With HSE06, we obtain for a sheet of MnPS3 (remark: not the ground state) a largest spin moment on one atom of 4.446 μB.
With PBEsol, we obtain for Al at the Ni position (Al_Ni) in L12 MnNi3 (doped with 8.33% aluminum) (remark: doubtful) a density of states within about 0.4 eV of the Fermi level of 0.760 states/eV per atom and a spin polarisation near the Fermi level of 24.60 %.
With r2SCAN, we obtain for Ag at the Na position (Ag_Na) in elpasolite (dipotassium sodium hexafluoroaluminate) (1 out of 4) a lattice constant a of 8.158 Å, a mean distance from the doped site to its 6 nearest neighbours of 2.305 Å and a change in volume per atom of 3.300 %.
With LDA (VWN), we obtain for the (111) surface of Au (space group Fm-3m) (7.2 Å film) a density of states within about 0.2 eV of the Fermi level of 0.332 states/eV per atom.
With AM05, we obtain for tetragonal Pt5Au3 (space group I4/mmm) (remark: doubtful: it includes the strain energy of another functional's geometry) an energy of mixing from Pt and Au in the Fm-3m structure of 59.80 meV/atom.
With PW91, we obtain for the (001) face of rock-salt tin monoselenide (space group Fm-3m) (t_film = 8.9 Å) a computed smallest direct gap of 0.252 eV. In the lab, bulk SnSe (orthorhombic, Pnma) shows a smallest direct gap of 1.2 eV (300 K).
Calculations on the (100) face of orthorhombic In5As3Sb2 (space group Imm2) (t_film = 9.0 Å) with LDA yield an electron affinity of 4.17 eV.
Calculations on a sheet of rhombohedral LiAgReI6 (space group R3) (layer number N = 1) with r2SCAN yield a largest spin moment on one atom of 2.265 μB.
Calculations on a (11-20) film of MgZnSe2 (film thickness ~8 Å) with optB88-vdW yield an ionization energy of 6.24 eV.
With PBE+D3(BJ), we obtain for a sheet of monoclinic BiInSe3 (space group P21/m) (2-layer stack) an electron affinity of 5.06 eV.
With AM05, we obtain for monoclinic In5GaAs6 (space group Cm) an energy of formation of -0.24 eV/atom.
Calculations on neutral N at an interstitial site (N_i) in rhombohedral Nb2CO (space group R-3m) (vs. pure elements, 28 atoms/cell) with PBE (remark: doubtful: it includes the strain energy of another functional's geometry) yield a defect formation energy of 0.55 eV.
With LDA, we obtain for the (10-10) face of hexagonal Mn3Pt (space group P63/mmc) (t_film = 8.9 Å) (remark: doubtful) a surface energy of 3.10 J/m2.
With PBE+D3(BJ), we obtain for the (100) face of tetragonal CuIn2PS2 (space group I-4m2) (t_film = 6.0 Å) a surface energy of 0.83 J/m2.
With PBE, we obtain for the (010) face of orthorhombic ScNbSi2 (space group Pmc21) (t_film = 10.4 Å) a work function of 3.71 eV.
Calculations on the (0001) surface of hexagonal Na3P (space group P63/mmc) (4.4 Å film) with PBE yield an ionization energy of 2.60 eV.
With PBEsol, we obtain for a sheet of monoclinic HfPtSe3Te (space group Pm) (2-layer stack) (remark: doubtful) a work function of 4.57 eV.
With PET-OMat-S (machine-learned potential), we obtain for L12 Pd3Au (space group Pm-3m) an energy of formation of -0.07 eV/atom.
Calculations on C at the N position (C_N) (site 6 of 8) in monoclinic GeSi2N4 (space group Pm) (1 out of 16) with HSE06@PBE yield a computed widest gap near the Fermi level of 2.422 eV, a computed gap between filled and empty levels of 1.929 eV, a net spin moment of the cell of 1 μB and a largest spin moment on one atom of 0.225 μB.
Calculations on a (100) film of HfZrSi2 (ca. 11 Å thick, in the ordered crystal's own setting, outermost Zr sites occupied by Nb) with r2SCAN yield a work function of 4.02 eV.
With PET-OMat-S (machine-learned potential), we obtain for the (001) face of silicon (Si) (H-capped slab of thickness 8.2 Å) a surface energy relative to the bulk and H2 molecules of 0.386 J/m².
With MACE-MPA-0 (machine-learned potential), we obtain for monoclinic NaLiV2O6 (space group C2/c) a volume of 14.6 Å³/atom. Measurements on NaLiV2O6 (C2/c) find a volume of 13.27 Å³/atom (diffraction).
Calculations on Mn2SeTe (space group R3m) with PBEsol (remark: not the ground state) yield a net moment of 2.40 μB/atom.
Calculations on scheelite-type lutetium orthovanadate with PBEsol yield an energy of formation of -3.05 eV/atom.